Calculated properties

| Crystal | Space group | Case | observed | Method | Remark | Result |
|---|---|---|---|---|---|---|
| Al3P2As | I-4m2, no. 119 | - | - | WC | - | atomic volume 21.3 Å³ per atom |
| BiVTe4 | P2/m, no. 10 | biaxial ε∥ = -2.4%, (001) plane | - | PET-OMat-S (machine-learned potential) | doubtful: it relaxed to a cell whose proportions differ from the given one's by over 8% | atomic volume 30.1 Å³ per atom |
| EuFeCo3C | P6/mmm | - | - | PBE+U | - | unit-cell parameter a 5.166 Å; lattice parameter c 6.607 Å |
| LaBiTi2O6 | P4/mmm, no. 123 | 4 GPa | - | PET-OMat-S (machine-learned potential) | - | atomic volume 12.3 Å³ per atom |
| NiAs-type NiBi | P63/mmc | - | - | DFT-PBEsol | - | atomic volume 18.9 Å³ per atom |
| Hf2Ti3N5 | R-3m | - | - | DFT (LDA) | - | computed E_gap 0.00 eV |
| HfCoGe2Si2 | R3m | -2% biaxial strain in the (11-20) plane | - | DFT-PBE | - | atomic volume 16.1 Å³ per atom |
| ZnPbBi2 | P4/mmm, no. 123 | - | - | LAK | - | density of electronic states g(E) within roughly 0.2 eV on either side of the Fermi level 0.467 states/eV per atom; average electron speed at the Fermi level 10.21 10⁵ m/s |
| AlB7P8 | Pmm2 | - | - | rev-vdW-DF2 | doubtful: the gap is so narrow that the bands may be inverted | directional harmonic mean hole mass ⟨1/mh*⟩⁻¹ 0.445 mₑ |
| ordered LuSb0.75P0.25 | Pm-3m, no. 221 | - | - | DFT-PBE | doubtful | atomic volume 26.5 Å³ per atom |
| TaWS2Se2 | - | sheet | - | DFT-PBEsol | - | density of electronic states g(E) within roughly 0.2 eV on either side of the Fermi level 0.489 states/eV per atom |
| IrCoSi2 | P21, no. 4 | - | - | DFT-PBE | - | atomic volume 12.3 Å³ per atom |
| Co2Mn5VO12 | C2/m | - | - | PBE+U | - | atomic volume 10.2 Å³ per atom |
| ordered Sn0.5Ge0.5 | C2/m, no. 12 | biaxial ε∥ = +2.25%, (001) plane | - | GFN1-xTB (tight binding) | without LO-TO splitting | highest Γ-point phonon frequency 215 1/cm |
| SnSi7 | P21/m | -1.6% uniaxial strain along [001] | - | DFT (LDA) | - | computed E_gap 0.00 eV |
| Nb2O5 (niobium(V) oxide) | Pbam, no. 55 | - | Nb2O5 (orthorhombic, Pbam): band gap = 3.5 eV | DFT-PBE | - | computed minimum direct band gap 2.537 eV |
| SnGeSe2 | R-3m | +1.8% shear strain between [11-20] and [1-100] | - | PET-OMat-S (machine-learned potential) | - | E_strained − E_unstrained 0.753 meV atom⁻¹; shear stress 0.530 GPa |
| PdNiB2 | Pmn21 | - | - | AM05 | - | density of electronic states g(E) within roughly 0.2 eV on either side of the Fermi level 0.379 states/eV per atom |
| NiAg | R-3m, no. 166 | uniaxial [0001] strain of +0.5% | - | WC | - | average electron speed at the Fermi level 3.078 10⁵ m/s |
| LaVO2S | P4/mmm, no. 123 | 8 GPa | - | DFT-r2SCAN | doubtful | maximum spin magnetic moment on a single atom 1.566 μB |
| LaYAl2O6 | Fm-3m, no. 225 | - | - | HSE06@PBE | - | computed E_gap 4.89 eV |
| CdSSe4 | Pmn21, no. 31 | - | - | PBE0@PBE | - | computed E_gap 2.12 eV |
| LuMo6S8 | R-3, no. 148 | biaxial ε∥ = +1.2%, (0001) plane | unstrained LuMo6S8 (rhombohedral, R-3): a = 9.08, c = 11.15 Å (hexagonal axes) | DFT (LDA) | - | unit-cell parameter a 8.996 Å; lattice parameter c 11.05 Å; theoretical density 6.476 g/cm3; mean nearest-neighbour distance 2.408 Å; shortest S–neighbor distance in the first coordination shell 2.382 Å; d_max from S to its first coordination shell 2.592 Å |
| ZrTaNb2N4 | P-6m2, no. 187 | uniaxial ε_[0001] = +3%, ε⊥ = 0 | - | DFT-PBEsol | - | density of electronic states g(E) within roughly 0.2 eV on either side of the Fermi level 0.222 states/eV per atom; E_strained − E_unstrained 18.30 meV atom⁻¹; applied uniaxial stress (σ > 0 for tension) 18.18 GPa |
| Sc2H3P3O9 | P63/m, no. 176 | biaxial ε∥ = +2.4%, (0001) plane | - | HSE03 | - | computed minimum direct band gap 6.327 eV |
| bcc tungsten | - | - | volume = 15.85 Å³/atom (diffraction) | DFT-r2SCAN | - | atomic volume 16.0 Å³ per atom |
| CaHgFe4O8 | R3m, no. 160 | - | - | PET-OMat-S (machine-learned potential) | - | minimum optical phonon frequency ω_min at the Γ point (imaginary modes negative) 78.31 1/cm |
| ordered Ge0.5Si2Sn0.5C2 | Imm2, no. 44 | - | - | DFT-PBEsol | doubtful: the k-mesh, or the interpolation on it, may be too coarse | density of electronic states g(E) within roughly 0.2 eV on either side of the Fermi level 0.142 states/eV per atom |
| ordered TiSi0.75Ge0.25 | P2/m, no. 10 | - | - | SCAN | - | computed E_gap 0.00 eV |
| Li2GeMoO6 | R-3, no. 148 | 2 GPa | - | rSCAN | doubtful | electron effective mass m* 1.59 mₑ |
| ZrSnGeSi3N8 | R3m, no. 160 | uniaxial [0001] strain of +1.2% | - | DFT-PBEsol | - | electron effective mass m* 0.20 mₑ |
| SmTe (samarium monotelluride) | P63/mmc, no. 194 | starting from the NiAs-type structure | - | DFT-r2SCAN | - | net spin moment 3.00 μ_B/atom |